Computed values

monoclinic La2TaSbO8 in Cm, under biaxial strain of +1% in the (010) plane by DFT (PBEsol) → computed min. direct gap 3.458 eV
cubic perovskite PbTiO3 by mBJ → computed min. direct gap 2.257 eV
trigonal ordered WS1.5Te0.5 in P3m1 by HSEsol → computed min. direct gap 1.524 eV
cubic ordered Al0.75Ga0.25As in P-43m, under biaxial strain of +1.5% in the (111) plane by DFT (PBEsol) → computed min. direct gap 0.855 eV; vs observed: unstrained Al0.75Ga0.25As (alloy, F-43m): smallest direct gap 2.42 eV (300 K, Schottky barrier photoresponse)
chalcopyrite CuAlS2 in I-42d by DFT (PBE) → computed min. direct gap 1.792 eV; vs observed: band gap 3.45 eV
vacancy-ordered double perovskite Cs2SnCl6, under biaxial strain of -2% in the (001) plane by GLLB-SC → computed min. direct gap 4.874 eV; vs observed: unstrained Cs2SnCl6 (cubic vacancy-ordered perovskite, Fm-3m): optical gap 4.4 eV (powder, optical absorption)
tetragonal MgSnO2 in P4mm by rev-vdW-DF2 → computed min. direct gap 1.802 eV
trigonal InGaSSe in P3m1, under biaxial strain of +1.5% in the (0001) plane by PBE+D3(BJ) → computed min. direct gap 0.433 eV
tetragonal GeZnO2 in P4mm by MS2 → computed min. direct gap 2.280 eV
tetragonal ordered Ge0.25Si0.75 in P-4m2, under biaxial strain of +1% in the (100) plane by GW (G0W0 from PBE) → computed min. direct gap 1.047 eV
orthorhombic Rb2SnBr3I3 in Fmm2, at the lattice parameters of Cs2SnBr3I3 by HSEsol → computed min. direct gap 1.324 eV
orthorhombic ordered Sn0.75Si0.25O2 in Cmmm by HSE06 hybrid DFT → computed min. direct gap 2.659 eV